Within r2SCAN, CdK₂SbH (P2₁/m, No. 11) is found to have a volume of 29 Å³ per atom.
Within r2SCAN, Pd2Co2Ni2Si3 (Amm2) (remark: doubtful: a missing or small moment may come from starting with too little spin, or none) is found to have a volume of 12 Å³ per atom.
Within rev-vdW-DF2, Ir₂IBr₅ (P1, No. 1) is found to have a volume of 28 Å³ per atom.
Au₄Ag₄Hf (Cm, No. 8) was studied in MACE-MPA-0 (machine-learned potential), where its volume equals 18 Å³ per atom.
Ag₃Nb₄ (P6/mmm, No. 191) was studied in r2SCAN, where its volume equals 18 Å³ per atom.
Pt₃CaP (I4mm, No. 107) was studied in r²SCAN+SOC, where its volume equals 17 Å³ per atom.
CsIBr (Cm, No. 8) was studied in HSE06, where its volume equals 55 Å³ per atom.
Within PBEsol, In₂AgSe₃I (P1, No. 1) is found to have a volume of 30 Å³ per atom.
Within r2SCAN, FeMn₃C₄ (Pmm2, No. 25) is found to have a volume of 10 Å³ per atom.
Within MACE-MPA-0 (machine-learned potential), La2SbTe3 (P4/nmm) is found to have a volume of 32 Å³ per atom.
Within MACE-MPA-0 (machine-learned potential), Ag₂Hf₃ (I4/mmm, No. 139) is found to have a volume of 20 Å³ per atom.
Within r²SCAN+SOC, anti-CdI2-type tantalum hemicarbide is found to have a volume of 14 Å³ per atom. In the lab, it shows a volume of 13.77 Å³/atom (293 K, diffraction).
TiCo3Al2 (P4/mmm) was studied in PET-OMat-S (machine-learned potential), where its volume equals 12 Å³ per atom.
Within PET-OMat-S (machine-learned potential), Cu4As (I4/m) is found to have a volume of 13 Å³ per atom.
Within r2SCAN, MgCdTeS (Cm) is found to have a volume of 29 Å³ per atom.
Within PET-OMat-S (machine-learned potential), copper metavanadate (P-1, No. 2) is found to have a volume of 14 Å³ per atom.
fergusonite LuNbO4 (C2/c) was studied in r2SCAN, where its volume equals 12 Å³ per atom.
Ni₅Pd₂Fe (C2/m, No. 12) was studied in r2SCAN, where its volume equals 12 Å³ per atom.
ScMg₂LiTe₄ (Fmm2, No. 42) was studied in PBEsol, where its volume equals 33 Å³ per atom.
Sc3Hf5N8 (R-3m) was studied in PBEsol, where its volume equals 11 Å³ per atom.
Within r2SCAN, Sr2NiCu3Si2 (P3m1) is found to have a volume of 19 Å³ per atom.
C₂SiGe₅ (Pm, No. 6) was studied in MACE-MPA-0 (machine-learned potential) (remark: doubtful: it relaxed to a cell whose proportions differ from the given one's by over 8%), where its volume equals 17 Å³ per atom.
Within r2SCAN, Al₄GaBP₆ (Cm, No. 8) is found to have a volume of 19 Å³ per atom.
Within SevenNet-l3i5 (machine-learned potential), RhMnSb (F-43m, No. 216) is found to have a volume of 19 Å³ per atom. Measurements on RhMnSb (F-43m) find a volume of 19.34 Å³/atom (diffraction).